orthorhombic Sb2Te5 in Fdd2, #43 was studied in PBEsol (remark: without LO-TO splitting), where its maximum zone-center phonon frequency (no LO-TO splitting) equals 177 cm^-1.

CuAu-ordered CuInS2 (biaxial ε∥ = +1%, (001) plane) was studied in HISS, where its calculated smallest direct gap equals 1.733 eV, its E_strain equals 1.150 meV per atom and its mean in-plane stress σ∥ (positive = tensile) equals 0.863 GPa. When unstrained CuInS2 (chalcopyrite, I-42d) is measured, the band gap is 1.53 eV (single crystal, 300 K, spectroscopic ellipsometry).

orthorhombic Au6AgPd in Cmmm, #65 was studied in HSE06, where its E_f equals -0.08 eV per atom.

Within PBEsol, trigonal VWCN in P3m1, #156 (+1.6% uniaxial strain parallel to [11-20]) (remark: doubtful) is found to have a ρ(300 K) of 22.3 uOhm cm.

Within MACE-MPA-0 (machine-learned potential), monoclinic Ba4PC in P2/m, #10 is found to have a lowest zone-centre optic mode frequency (negative when imaginary) of 40.48 cm^-1.

cubic V2WMo in Fm-3m, #225 (6 GPa) was studied in LAK, where its volume per atom equals 14.5 Å3/atom.

Within r2SCAN, orthorhombic ZrNiB4 in Cmmm, #65 is found to have a λ of 0.395 and a mean free path of electrons at room temperature of 6.789 nm.

MnP-type ZrTe was studied in r2SCAN, where its volume per atom equals 24.8 Å3/atom. In experiments on it, the volume is 24.20 Å³/atom (293 K, diffraction).

triclinic ScInTeS5 in P1, #1 was studied in PBEsol (remark: without LO-TO splitting), where its maximum zone-center phonon frequency (no LO-TO splitting) equals 377 cm^-1.

tetragonal Ir2RhNi in I-4m2, #119 was studied in PET-OMat-S (machine-learned potential), where its Voigt–Reuss–Hill shear modulus equals 143.1 GPa, its E_VRH equals 367.9 GPa, its stiffness matrix element C11 equals 413.0 GPa, its stiffness matrix element C12 equals 219.4 GPa, its stiffness matrix element C13 equals 217.4 GPa and its stiffness matrix element C33 equals 440.9 GPa.

Within HISS+SOC, CuIn4AlSe8 in P-42m is found to have a calculated band gap of 1.73 eV.

Al2BAs3 in Imm2 (+0.5% biaxial strain in the (100) plane) was studied in PBEsol, where its calculated band gap equals 0.61 eV.